crystal & symmetry & theory & volume [Å³ per atom] & experiment \\
\hline
tetragonal InPt2Sc & I4/mmm & r²SCAN & 17.5 & - \\
CsTaO2Cl2 & P-62m & r2SCAN+rVV10 & 22.3 & - \\
monoclinic Fe7Na4O12 & C2 & r2SCAN+U & 10.8 & - \\
NiCoMnF6 & P312 & r2SCAN+U & 11.6 & - \\
orthorhombic BaSb2O4 & Pccn & r2SCAN+rVV10 & 17.5 & - \\
monoclinic Ca3MgSi2O8 (tricalcium magnesium disilicate) & C2/c & HSE & 11.8 & volume 11.76 Å³/atom (293 K, diffraction) \\
monoclinic Zn2P2S6 (zinc phosphorus trisulfide) & C2 & r2SCAN+rVV10 & 21.6 & - \\
orthorhombic Hg3Te2I2 & Pmma & r2SCAN+rVV10 & 34.3 & Hg3Te2I2 (C2/c): volume 34.77 Å³/atom (diffraction) \\